Computed values

- stannic oxide in P-3m1: rev-vdW-DF2 volume 13.6 Å³/atom; vs measured: SnO2 (P42/mnm): volume = 11.91 Å³/atom (diffraction)
- Y2MnS4 in Fd-3m, +2% uniaxial deformation along [001]: DFT (PBEsol) volume 23.4 Å³/atom
- Ir2Ga5 in C2/c, -2% uniaxial deformation along [010]: HSE06 hybrid DFT volume 16.0 Å³/atom
- WReS2Se2 in P-6m2: DFT-LDA volume 18.3 Å³/atom
- Na2MnTeO6 in R3, AFM, alternating (10-10) planes: DFT (PBEsol) volume 12.0 Å³/atom
- Cu7Cd in Fm-3m, -0.75% uniaxial deformation along [001]: PET-OMat-S (machine-learned potential) volume 12.9 Å³/atom
- In2GaSe2S in P3m1: r²SCAN+D3(BJ) volume 26.7 Å³/atom
- Rh5Co in P-3m1: MACE-MPA-0 (machine-learned potential) volume 13.8 Å³/atom
- C6H6In2F2O4 in P-1, at 2 GPa: r²SCAN+D3(BJ) volume 9.9 Å³/atom
- V5Ru3 in P4/mmm, +0.75% biaxial strain parallel to (001): DFT (PBEsol) volume 13.1 Å³/atom
- Sc8HfP6 in R-3, 1.5 GPa: r²SCAN+D3(BJ)-ATM volume 19.8 Å³/atom
- Co5Al4 in I4/mmm, -1.5% biaxial strain parallel to (001): MACE-MPA-0 (machine-learned potential) volume 12.0 Å³/atom
- Ag2B in Immm, 4 GPa: r2SCAN meta-GGA volume 14.2 Å³/atom
- SrLiBi in P-6m2: DFT (PBEsol) volume 29.4 Å³/atom
- MnPt9Au2 in P4/mmm: MACE-MPA-0 (machine-learned potential) volume 15.8 Å³/atom
- AgBC4N4 in P-43m: r2SCAN meta-GGA volume 18.9 Å³/atom
- trilithium phosphate in P-43m: MS0 volume 9.3 Å³/atom; vs measured: Li3PO4 (Pnma): volume = 9.93 Å³/atom (diffraction)
- Te2As2Se in R-3m: r²SCAN+D3(BJ) volume 26.5 Å³/atom
- Y3C in R-3m, at 1.5 GPa: OFR2 volume 24.4 Å³/atom
- Zr2Zn3Al3 in Pmmm: GAM volume 16.8 Å³/atom
- La5Cd2Sn in I4/mcm: r2SCAN meta-GGA volume 32.4 Å³/atom
- Zr2Ru3CoSi2Ge in Amm2: r2SCAN meta-GGA volume 15.0 Å³/atom
- WSiO4 in Pmmm, ordered Pmm2 structure with 50% unlike-atom pairs: r2SCAN meta-GGA volume 9.7 Å³/atom
- Cu9In4 in P-43m, at 10 GPa: r2SCAN meta-GGA volume 13.5 Å³/atom